First-principles data

compound, space group, theory, remark, calculated Eg [eV], experiment
NaMgAs, P4/nmm, DD-RSH-CAM with spin-orbit coupling, -, 2.12, -
tetragonal Cu1 Eu1 F1 S1, "P4/nmm, No. 129", r²SCAN, -, 0.37, -
tetragonal Dy2 Rh2 Sn1, "P4/mbm, No. 127", GGA-PBE, 4f levels left out, 0.00, -
Ag3Pb(PO4)2, C2/m, r²SCAN, -, 0.39, -
monoclinic BiTaO₄ (bismuth tantalate), "C2/c, No. 15", HSE, -, 4.25, "BiTaO4 (P-1): band gap 2.77 eV (powder, UV-visible diffuse reflectance)"
cubic Br6 Cs2 Ge1, "Fm-3m, No. 225", HSE, -, 2.17, -
orthorhombic Cl1 F1 O2 Sc2, "Pmmn, No. 59", HSE06+D3, -, 6.05, -
monoclinic Ba1 Cs2 O7 P2, "C2, No. 5", r²SCAN, -, 5.47, -
rhombohedral BaZr(BO₃)₂ (barium zirconium borate), "R-3, No. 148", r²SCAN, -, 4.87, -
trigonal Fe2 O9 Sr3 Te1, "P-3m1, No. 164", r2SCAN+U, -, 3.04, -
cubic barium stannate, "Pm-3m, No. 221", r2SCAN+rVV10, -, 1.68, band gap 3.1 eV (perovskite)
cubic Fe1 Mn1, "Pm-3m, No. 221", r²SCAN, -, 0.00, -
tetragonal Hg4 Li1 Mg1 Tb1, "I-4m2, No. 119", GGA-PBEsol, 4f levels left out, 0.00, -
hexagonal Cs1 P1 Rb2, "P6₃/mmc, No. 194", HSE, -, 0.41, -
LuCuO2, R-3m, DD-r2SCANH with spin-orbit coupling, -, 4.51, -
SbF5, Cmc21, r2SCAN+U, -, 4.98, -